Simulation summary

YAlN₂ [R3m] by PET-OMAD-S (machine-learned potential) (remark: without LO-TO splitting) => highest phonon wavenumber at q = 0 (without LO–TO splitting) 703 cm^-1
gallium-I, biaxially strained by -1% in the (100) plane by SevenNet-0 (machine-learned potential) (remark: doubtful: it relaxed to a cell whose proportions differ from the given one's by over 8%; without LO-TO splitting) => highest phonon wavenumber at q = 0 (without LO–TO splitting) 186 cm^-1 [measured: unstrained Ga (Cmce): highest zone-centre phonon 246 cm⁻¹ (Raman scattering)]
CoNiAl₂ [R3m] by EAM (force field) (remark: doubtful: it relaxed to a cell whose proportions differ from the given one's by over 8%; without LO-TO splitting) => highest phonon wavenumber at q = 0 (without LO–TO splitting) 313 cm^-1
silver gallium oxide [R-3m], in the AgInO₂ lattice by vdW-DF-cx (remark: without LO-TO splitting) => highest phonon wavenumber at q = 0 (without LO–TO splitting) 511 cm^-1 [measured: unstrained AgGaO2 (3-layer polytype, R-3m): highest zone-centre phonon 674 cm⁻¹ (powder, Raman)]
Ti₂GeO [Cmmm] by MACE-MPA-0 (machine-learned potential) (remark: doubtful: it relaxed to a cell whose proportions differ from the given one's by over 8%; without LO-TO splitting) => highest phonon wavenumber at q = 0 (without LO–TO splitting) 470 cm^-1
BiPb₂TaO₆ [Amm2] by SevenNet-l3i5 (machine-learned potential) (remark: without LO-TO splitting) => highest phonon wavenumber at q = 0 (without LO–TO splitting) 786 cm^-1
Cd₃Zn₃Se₂Te₄ [P3m1] by Stillinger-Weber (force field) (remark: without LO-TO splitting) => highest phonon wavenumber at q = 0 (without LO–TO splitting) 297 cm^-1
Li2TiMoO6 [R-3] by SevenNet-l3i5 (machine-learned potential) (remark: without LO-TO splitting) => highest phonon wavenumber at q = 0 (without LO–TO splitting) 821 cm^-1
tungsten trioxide [P-42₁m] by r²SCAN (remark: without LO-TO splitting) => highest phonon wavenumber at q = 0 (without LO–TO splitting) 1058 cm^-1
KAg2PS4 [I-42m] by r²SCAN (remark: without LO-TO splitting) => highest phonon wavenumber at q = 0 (without LO–TO splitting) 523 cm^-1
diniobium carbide [P-3m1], biaxially strained by +1% in the (0001) plane, cell otherwise fixed by GGA-PBEsol (remark: without LO-TO splitting) => highest phonon wavenumber at q = 0 (without LO–TO splitting) 616 cm^-1
potassium niobate [Pm-3m] by GGA-PBE (remark: without LO-TO splitting) => highest phonon wavenumber at q = 0 (without LO–TO splitting) 468 cm^-1 [measured: highest zone-centre phonon 826 cm⁻¹ (cubic, 710 K, LO3 mode, IR reflectance)]
In₃Ga₂AlP₆ [C222] by GGA-PBEsol (remark: without LO-TO splitting) => highest phonon wavenumber at q = 0 (without LO–TO splitting) 415 cm^-1
In₃ScO₆ [R3] by SevenNet-l3i5+D3(BJ) (machine-learned potential) (remark: without LO-TO splitting) => highest phonon wavenumber at q = 0 (without LO–TO splitting) 600 cm^-1
ordered Mg₀.₇₅Zn₀.₂₅O [Pm-3m] by GGA-PBE (remark: without LO-TO splitting) => highest phonon wavenumber at q = 0 (without LO–TO splitting) 506 cm^-1
L12 ZrRh₃ by GGA-PBEsol (remark: without LO-TO splitting) => highest phonon wavenumber at q = 0 (without LO–TO splitting) 215 cm^-1
rock-salt BaSe [Fm-3m], +3.6% uniaxial strain along [111] by r²SCAN (remark: without LO-TO splitting) => highest phonon wavenumber at q = 0 (without LO–TO splitting) 105 cm^-1 [measured: unstrained BaSe (Fm-3m): highest zone-centre phonon 100 cm⁻¹ (infrared reflection TO mode)]
ordered YTa₀.₅Nb₀.₅O₄ [C2], -0.75% uniaxial strain parallel to [001] by GGA-PBEsol (remark: without LO-TO splitting) => highest phonon wavenumber at q = 0 (without LO–TO splitting) 806 cm^-1
MoS2, sheet by GFN1-xTB (tight binding) (remark: without LO-TO splitting) => highest phonon wavenumber at q = 0 (without LO–TO splitting) 410 cm^-1
AgW [Pm-3m] by r²SCAN (remark: without LO-TO splitting) => highest phonon wavenumber at q = 0 (without LO–TO splitting) 160 cm^-1
CuAu-I ordered Ga₀.₅In₀.₅As by GGA-PBE (remark: without LO-TO splitting) => highest phonon wavenumber at q = 0 (without LO–TO splitting) 231 cm^-1
strontium nitride fluoride [R-3m] by SevenNet-0 (machine-learned potential) (remark: without LO-TO splitting) => highest phonon wavenumber at q = 0 (without LO–TO splitting) 381 cm^-1
ordered Ga₀.₆₂₅Al₀.₃₇₅Se [P3m1] by PET-OMAD-S+D3(BJ) (machine-learned potential) (remark: without LO-TO splitting) => highest phonon wavenumber at q = 0 (without LO–TO splitting) 416 cm^-1
MnCoPd₃Ni₃ [P-4m2] by PET-OMat-S (machine-learned potential) (remark: without LO-TO splitting) => highest phonon wavenumber at q = 0 (without LO–TO splitting) 247 cm^-1
MoSSe [P-6m2], biaxially strained by -1.6% in the (0001) plane by PBE+D3(BJ) (remark: without LO-TO splitting) => highest phonon wavenumber at q = 0 (without LO–TO splitting) 463 cm^-1 [measured: MoSSe (Janus 2H-type monolayer, P3m1): highest zone-centre phonon 444 cm⁻¹ (monolayer, 10 K, Raman)]
rock-salt zirconium nitride [Fm-3m] by GGA-PBE (remark: without LO-TO splitting) => highest phonon wavenumber at q = 0 (without LO–TO splitting) 480 cm^-1
Ga₂NbSbO₈ [Cm], in the Al₂NbSbO₈ lattice by r²SCAN (remark: without LO-TO splitting) => highest phonon wavenumber at q = 0 (without LO–TO splitting) 996 cm^-1
Cu₄In₃Sn [Pmm2] by PET-OMat-S (machine-learned potential) (remark: without LO-TO splitting) => highest phonon wavenumber at q = 0 (without LO–TO splitting) 187 cm^-1
byströmite (magnesium antimonate), biaxially strained by +1.5% in the (001) plane by GGA-PBE (remark: without LO-TO splitting) => highest phonon wavenumber at q = 0 (without LO–TO splitting) 721 cm^-1
Ba₂ZrPbO₆ [P4/mmm] by SevenNet-0 (machine-learned potential) (remark: without LO-TO splitting) => highest phonon wavenumber at q = 0 (without LO–TO splitting) 677 cm^-1
P3Se2S [P-3m1] by PET-MAD-S 1.6 (machine-learned potential) (remark: without LO-TO splitting) => highest phonon wavenumber at q = 0 (without LO–TO splitting) 253 cm^-1
OsRu₃As₈ [C2/m] by GGA-PBEsol (remark: without LO-TO splitting) => highest phonon wavenumber at q = 0 (without LO–TO splitting) 310 cm^-1